Computed values

IrSHSe (P3m1, No. 156) was studied in r2SCAN+rVV10, where its calculated least direct gap equals 1.81 eV and its calculated band gap with spin-orbit coupling equals 1.40 eV.

Within HSE, AgNiCoF6 (C2/c) is found to have a calculated least direct gap of 1.75 eV.

SrCs2BrCl3 (Immm, No. 71) was studied in HSE, where its calculated least direct gap equals 6.11 eV and its calculated band gap with spin-orbit coupling equals 5.99 eV.

AlSiP (P3m1, No. 156) was studied in HSE, where its calculated least direct gap equals 2.65 eV and its calculated band gap with spin-orbit coupling equals 1.63 eV.

potassium tetrachlorostannate(II) (K2SnCl4) (Cmmm, No. 65) was studied in HSE, where its calculated least direct gap equals 4.12 eV, its calculated band gap with spin-orbit coupling equals 3.66 eV and its calculated least direct gap with spin-orbit coupling equals 4.08 eV.

Within r2SCAN+rVV10, CsInCl2 (C2/m) is found to have a calculated least direct gap of 2.99 eV.

Within HSE, SnRbCsTe3 (P-1, No. 2) is found to have a calculated least direct gap of 1.91 eV, a calculated band gap with spin-orbit coupling of 1.61 eV and a calculated least direct gap with spin-orbit coupling of 1.82 eV.

NpRb2CsF8 (I-4m2, No. 119) was studied in r2SCAN+U, where its calculated least direct gap equals 1.62 eV and its calculated band gap with spin-orbit coupling equals 1.56 eV.

PtAg2Cl2F4 (C2/m, No. 12) was studied in HSE, where its calculated least direct gap equals 2.89 eV, its calculated band gap with spin-orbit coupling equals 2.56 eV and its calculated least direct gap with spin-orbit coupling equals 2.92 eV.

Within r2SCAN+rVV10, C14H13N3O4S2 (P-1) is found to have a calculated least direct gap of 2.25 eV.

In2USnO8 (Cmmm) was studied in HSE, where its calculated least direct gap equals 3.64 eV, its calculated band gap with spin-orbit coupling equals 3.39 eV and its calculated least direct gap with spin-orbit coupling equals 3.41 eV.

Within GW (G0W0@r2SCAN), ordered Mg0.6Hg0.4Se (I-4m2, No. 119) is found to have a calculated least direct gap of 1.71 eV, a quasiparticle weight at valence top of 0.75, a quasiparticle weight at conduction bottom of 0.78, a calculated band gap with spin-orbit coupling of 1.64 eV and a calculated least direct gap with spin-orbit coupling of 1.64 eV.

RuMgRbBr6 (P312, No. 149) was studied in HSE, where its calculated least direct gap equals 1.88 eV.

Within HSE, BaSrSeS (R3m) is found to have a calculated least direct gap of 3.38 eV, a calculated band gap with spin-orbit coupling of 2.87 eV and a calculated least direct gap with spin-orbit coupling of 3.26 eV.

YNbPt2Sn2 (Pmn21) was studied in r²SCAN, where its calculated least direct gap equals 1.05 eV and its calculated band gap with spin-orbit coupling equals 0.64 eV.

Within HSE, magnesium tin nitride (MgSnN2) (I-42d, No. 122) is found to have a calculated least direct gap of 2.18 eV, a calculated band gap with spin-orbit coupling of 2.17 eV and a calculated least direct gap with spin-orbit coupling of 2.17 eV. In experiments on MgSnN2 (alloy, Fm-3m), the band gap is 2.3 eV.

AgDySrSe3 (P2_1/m, No. 11) was studied in HSE (remark: 4f levels left out), where its calculated least direct gap equals 1.74 eV.

AsSAt (P2_1/c, No. 14) was studied in r2SCAN+rVV10, where its calculated least direct gap equals 1.84 eV, its calculated band gap with spin-orbit coupling equals 1.34 eV and its calculated least direct gap with spin-orbit coupling equals 1.41 eV.

Ba4Ti3O10 (Fmm2) was studied in GW (G0W0@r2SCAN), where its calculated least direct gap equals 4.45 eV, its quasiparticle weight at valence top equals 0.74, its quasiparticle weight at conduction bottom equals 0.75, its calculated band gap with spin-orbit coupling equals 4.12 eV and its calculated least direct gap with spin-orbit coupling equals 4.40 eV.

V4O9 (Cmmm, No. 65) was studied in HSE, where its calculated least direct gap equals 1.87 eV.

InPdAgO4 (Imma, No. 74) was studied in r²SCAN, where its calculated least direct gap equals 0.61 eV.

Within HSE, BaCu4TiO17P4 (P4/nmm, No. 129) is found to have a calculated least direct gap of 4.17 eV.

BiCd4O(BO3)3 (Cm) was studied in r²SCAN, where its calculated least direct gap equals 3.33 eV and its calculated band gap with spin-orbit coupling equals 2.62 eV.

Within HSE, Ba2AgO3 (Immm) is found to have a calculated least direct gap of 1.31 eV.

PaBiS4 (C2/m, No. 12) was studied in HSE, where its calculated least direct gap equals 2.63 eV, its calculated band gap with spin-orbit coupling equals 2.13 eV and its calculated least direct gap with spin-orbit coupling equals 2.37 eV.

Within HSE, PtPdF6 (P2_1/c, No. 14) is found to have a calculated least direct gap of 3.40 eV.

Within HSE, TiZnK2Se4 (I-4, No. 82) is found to have a calculated least direct gap of 2.50 eV and a calculated band gap with spin-orbit coupling of 2.27 eV.

Within HSE, Ca3Sb2Te2S4 (R-3m) is found to have a calculated least direct gap of 1.54 eV, a calculated band gap with spin-orbit coupling of 1.24 eV and a calculated least direct gap with spin-orbit coupling of 1.24 eV.

YLa3N4 (P2/c, No. 13) was studied in HSE, where its calculated least direct gap equals 0.86 eV and its calculated band gap with spin-orbit coupling equals 0.77 eV.

Within HSE, PuAgCsCl6 (P-31c, No. 163) is found to have a calculated least direct gap of 1.86 eV.

ThCs2Br5Cl (I4mm, No. 107) was studied in HSE, where its calculated least direct gap equals 5.24 eV, its calculated band gap with spin-orbit coupling equals 5.11 eV and its calculated least direct gap with spin-orbit coupling equals 5.11 eV.

Cs10O3I4 (I4/mmm, No. 139) was studied in r2SCAN+rVV10, where its calculated least direct gap equals 1.03 eV and its calculated band gap with spin-orbit coupling equals 1.03 eV.